{"formula": "Pt2PdNiGe4", "sg": "Pm", "case": "-4.5% uniaxial strain along [001]", "xc": "r2SCAN meta-GGA", "density of states within about 0.2 eV of the Fermi level [states/eV per atom]": 0.236}
{"formula": "PtNi₃Ge₄", "sg": "Pm, #6", "case": "in the PtNi₃Si₄ lattice", "xc": "DFT (PBE)", "density of states within about 0.2 eV of the Fermi level [states/eV per atom]": 0.278}
{"formula": "LaZnTl", "sg": "P63/mmc", "xc": "PBEsol+U", "density of states within about 0.2 eV of the Fermi level [states/eV per atom]": 0.638}
{"formula": "NaCl-type scandium monocarbide", "xc": "PW91", "density of states within about 0.2 eV of the Fermi level [states/eV per atom]": 0.688, "mean Fermi velocity [10⁵ m/s]": 5.766}
{"formula": "Au₂PbPAs", "sg": "Amm2, #38", "xc": "DFT-LDA", "density of states within about 0.2 eV of the Fermi level [states/eV per atom]": 0.354}
{"formula": "Hf4CrCN4", "sg": "R3m", "case": "on the lattice of Hf4TiCN4", "xc": "DFT (PBE)", "density of states within about 0.2 eV of the Fermi level [states/eV per atom]": 0.257, "spin polarisation near the Fermi level [%]": -9.83, "largest spin moment on one atom [μB]": 2.333}
{"formula": "MoReS₄", "case": "nanosheet", "xc": "PBE+SOC", "density of states within about 0.2 eV of the Fermi level [states/eV per atom]": 0.490}
{"formula": "LaGaAs", "sg": "I4̄m2, #119", "xc": "PBE+D3(BJ)", "density of states within about 0.2 eV of the Fermi level [states/eV per atom]": 0.274}
{"formula": "Co4HfNbSi4", "sg": "Cmmm", "case": "+0.8% biaxial strain in the (010) plane", "xc": "DFT (PBEsol)", "density of states within about 0.2 eV of the Fermi level [states/eV per atom]": 0.538}
{"formula": "cubic double perovskite barium iron molybdenum oxide", "case": "[111] axis strained uniaxially by +1.5%", "xc": "SCAN", "density of states within about 0.2 eV of the Fermi level [states/eV per atom]": 0.178, "spin polarisation near the Fermi level [%]": -100, "largest spin moment on one atom [μB]": 3.859, "lab value": "Ba2FeMoO6 (Fm-3m): ordered moment 4.1 μB (for Fe, give or take 0.1, at 10 K, by neutron diffraction, on a powder)"}
{"formula": "Sr₂TiNbO₆", "sg": "P4/mmm, #123", "case": "+2.4% uniaxial deformation along [110], cell otherwise fixed", "xc": "LAK", "density of states within about 0.2 eV of the Fermi level [states/eV per atom]": 0.213}
{"formula": "CdGa₂As₂", "sg": "Cmmm, #65", "case": "pressurized to 6 GPa", "xc": "r2SCAN meta-GGA", "remark": "doubtful", "density of states within about 0.2 eV of the Fermi level [states/eV per atom]": 0.349}